{"formula": "Ta2Nb2CN3", "sg": "#156", "case": "V_Ta[0] defect (next to 3 C and 3 N), 32-site supercell", "xc": "DFT (r2SCAN)", "mean outward displacement of first-shell atoms from the defect site [angstrom]": 0.106, "largest atomic shift in the host crystal [angstrom]": 0.140}
{"formula": "ZrTi3S7O", "sg": "#8", "xc": "revPBE", "harmonic mean of the directional hole effective masses [m_e]": 1.298}
{"formula": "PbSe", "sg": "#63", "case": "2D sheet, number of layers: 2", "xc": "LDA (VWN)", "theoretical energy band gap [eV]": 1.0, "lab value": "bulk PbSe (halite, Fm-3m): band gap 0.26 eV (298 K)"}
{"formula": "AgAl", "sg": "#187", "case": "(11-20) slab, t_film = 4.4 Å", "xc": "SevenNet-l3i5 (machine-learned potential)", "surface energy [J m⁻²]": 1.1}
{"formula": "In2AlGaP4", "sg": "Cm", "xc": "DFT (PBE)", "theoretical lowest direct band-gap energy E_dir [eV]": 1.098}
{"formula": "Si6C5Ge", "sg": "#1", "xc": "SCAN", "D(E) averaged from about 0.4 eV below to about 0.4 eV above E_F [states/eV per atom]": 0.078}
{"formula": "InGaAlN3", "sg": "#156", "case": "(11-20) slab, t_film = 9.8 Å", "xc": "vdW-DF2", "E_vac − E_VBM [eV]": 5.6}
{"formula": "TaMoS2Se2", "sg": "#187", "case": "V_Ta[0] defect, -3% biaxial epitaxial strain on (0001) (ordered-phase indexing), 24-atom simulation cell, elemental phases as reference", "xc": "MACE-MPA-0 (machine-learned potential)", "remark": "doubtful: it includes the strain energy of another functional's geometry", "formation energy [eV]": 3.6}
{"formula": "ordered Ta0.5Nb0.5Al3", "sg": "#12", "case": "(010) slab, t_film = 5.8 Å", "xc": "DFT (PBE)", "surface energy [J m⁻²]": 2.0}
{"formula": "BaMn2As2", "sg": "#139", "case": "Pb_As defect, 1 out of 10", "xc": "DFT (PBE)", "remark": "not the ground state", "lattice parameter a [angstrom]": 3.937, "c-axis length [angstrom]": 13.63, "doped-site bond distance d_avg, averaged over the 4 nearest neighbours [angstrom]": 2.660, "atomic volume change ΔΩ/Ω_0 [%]": 3.033}
{"formula": "ordered MgS0.5Se0.5", "sg": "#166", "case": "V_Mg[0] defect, 28-site supercell", "xc": "PW91", "remark": "doubtful", "total spin magnetic moment of the cell [μ_B]": 0.152, "max. atomic spin moment m_s [μ_B]": 0.027}
{"formula": "Si2CGe", "sg": "P3m1", "xc": "DFT (PBEsol)", "D(E) averaged from about 0.4 eV below to about 0.4 eV above E_F [states/eV per atom]": 0.196}
{"formula": "Mg2H4MoWO10", "sg": "#1", "xc": "DFT (r2SCAN)", "remark": "doubtful: it includes the strain energy of another functional's geometry", "ΔH_mix relative to MgH2MoO5 (P-1) and MgH2WO5 (P-1) [meV atom⁻¹]": 0.019}
{"formula": "NaTaO3", "sg": "R-3", "xc": "DFT (PBE)", "Hill-averaged shear modulus G_H [GPa]": 38.69, "E_Hill [GPa]": 99.86, "c11 [GPa]": 206.9, "c12 [GPa]": 99.05, "c13 [GPa]": 25.59, "c33 [GPa]": 92.13}
{"formula": "Sn2SeTe", "sg": "R-3m", "case": "(11-20) surface, 4.3 Å film", "xc": "DFT (PBEsol)", "electron affinity (EA) [eV]": 3.8}
{"formula": "In2Ga2STe3", "sg": "P3m1", "xc": "rev-vdW-DF2", "formation energy from the elements [eV per atom]": -0.4}
{"formula": "Hf2Pd", "sg": "#139", "case": "Zr_Hf defect, x_Zr = 10%", "xc": "DFT (PBEsol)", "D(E) averaged from about 0.4 eV below to about 0.4 eV above E_F [states/eV per atom]": 0.644}
{"formula": "TaAsCl", "sg": "#160", "xc": "PBE+D3(BJ)", "lattice parameter a [angstrom]": 3.104, "c-axis length [angstrom]": 20.82, "density ρ [g/cm3]": 8.356, "average nearest-neighbour interatomic distance [angstrom]": 2.581, "average layer spacing d_avg [angstrom]": 6.941}
{"formula": "PtNiSi2", "sg": "Pmc21", "case": "(010) surface, 11.7 Å film", "xc": "DFT (PBE)", "surface energy [J m⁻²]": 2.0}
{"formula": "ordered In0.5Al0.5N", "sg": "#156", "case": "V_In[0] defect, 36-site supercell", "xc": "DFT (r2SCAN)", "total spin magnetic moment of the cell [μ_B]": 3.001, "max. atomic spin moment m_s [μ_B]": 0.528}
{"formula": "Mg2Zn2S3Se", "sg": "P3m1", "case": "(11-20) surface, 3.9 Å film", "xc": "DFT (r2SCAN)", "surface energy [J m⁻²]": 0.5}
{"formula": "c-BAs", "case": "(110) slab, t_film = 11.8 Å", "xc": "DFT (PBE)", "electron affinity (EA) [eV]": 4.9}
{"formula": "TiSiO4", "sg": "Cmmm", "case": "(010) surface, 12.6 Å film", "xc": "HSE03", "theoretical lowest direct band-gap energy E_dir [eV]": 2.305}
{"formula": "Cu", "sg": "Fm-3m", "case": "(311) surface, 4.3 Å film", "xc": "DFT (r2SCAN)", "theoretical energy band gap [eV]": 0.0, "lab value": "bulk Cu (Fm-3m): band gap 0 eV (a metal, no gap)"}
{"formula": "ordered Sn0.75Ge0.25O", "case": "2D sheet", "xc": "DFT (PBEsol)", "remark": "doubtful", "lattice parameter a [angstrom]": 6.515, "unit-cell edge length b [angstrom]": 7.645, "average distance between Sn and its 3 nearest neighbours [angstrom]": 2.150}
{"formula": "TiMo", "sg": "#65", "xc": "DFT-LDA", "atomic volume [Å³/atom]": 15}
{"formula": "Na3AgIn2", "sg": "Fd-3m", "case": "Zn substituting for Ag, 1 in 4", "xc": "optB88-vdW", "D(E) averaged from about 0.4 eV below to about 0.4 eV above E_F [states/eV per atom]": 0.340}
{"formula": "SiGe3N4O2", "sg": "P1", "case": "S substituting for N (site 2 of 4), 1 in 12", "xc": "DFT-LDA", "remark": "doubtful", "total spin magnetic moment of the cell [μ_B]": 0.316, "max. atomic spin moment m_s [μ_B]": 0.100}
{"formula": "ordered GaTe0.5Se0.5", "sg": "#186", "case": "Se_Te[0] defect, 32-site supercell", "xc": "HSE06@PBE", "theoretical maximum gap around the Fermi energy [eV]": 1.069, "theoretical occupied-unoccupied gap [eV]": 1.069, "lab value": "GaTe0.5Se0.5 (alloy, monoclinic, C2/m): band gap 1.8 eV (nanostructure, photoluminescence)"}
{"formula": "HfZrMoN3", "sg": "#156", "case": "V_Zr[0] defect (site 1 of 2), 48-site supercell", "xc": "optB88-vdW", "D(E) averaged from about 0.4 eV below to about 0.4 eV above E_F [states/eV per atom]": 0.382}
{"formula": "TiSi2-type TiGe2", "case": "(010) slab, t_film = 4.3 Å", "xc": "SevenNet-0 (machine-learned potential)", "surface energy [J m⁻²]": 0.9}
{"formula": "CaPd2P2", "sg": "#139", "case": "(100) slab, t_film = 6.2 Å", "xc": "DFT (PBE)", "theoretical energy band gap [eV]": 0.0, "lab value": "bulk CaPd2P2 (ThCr2Si2 type, I4/mmm): band gap 0 eV (a metal, no gap)"}